DFT results

At the G0W0@HSE06 level, In3AlP4 in P-43m shows a minimum direct G0W0 band gap (HSE06 starting point) of 2.31 eV and an E<sub>g</sub>^dir − E<sub>g</sub> (HSE06+G0W0) of 0.00 eV. Experiment gives In3AlP4 (alloy, P63mc) a band gap of 2.05 eV (nanostructure, 300 K, cathodoluminescence).

At the G0W0@HSE06 level, HgMgSe<sub>2</sub> in Pmn2<sub>1</sub>, #31 shows a minimum direct G0W0 band gap (HSE06 starting point) of 1.79 eV and an E<sub>g</sub>^dir − E<sub>g</sub> (HSE06+G0W0) of 0.03 eV.

According to G0W0@HSE06, Al<sub>2</sub>CS in I-42d, #122 has a minimum direct G0W0 band gap (HSE06 starting point) of 3.18 eV and an E<sub>g</sub>^dir − E<sub>g</sub> (HSE06+G0W0) of 0.00 eV.

At the G0W0@HSE06 level, AsInSeZn in R3m, #160 shows a minimum direct G0W0 band gap (HSE06 starting point) of 1.39 eV and an E<sub>g</sub>^dir − E<sub>g</sub> (HSE06+G0W0) of 0.00 eV.

According to G0W0@HSE06, orthorhombic stannous tungstate has a minimum direct G0W0 band gap (HSE06 starting point) of 2.80 eV and an E<sub>g</sub>^dir − E<sub>g</sub> (HSE06+G0W0) of 0.03 eV. As measured, SnWO4 (β, P213) has a band gap of 2.7 eV (approximate).

According to G0W0@HSE06, Ba<sub>2</sub>Bi<sub>2</sub>O<sub>5</sub> in P2<sub>1</sub>/c, #14 has a minimum direct G0W0 band gap (HSE06 starting point) of 3.70 eV and an E<sub>g</sub>^dir − E<sub>g</sub> (HSE06+G0W0) of 0.11 eV.

At the G0W0@HSE06 level, Mg2ZnTe3 in Cmc21 (start: HSE06) shows a minimum direct G0W0 band gap (HSE06 starting point) of 3.73 eV and an E<sub>g</sub>^dir − E<sub>g</sub> (HSE06+G0W0) of 0.00 eV.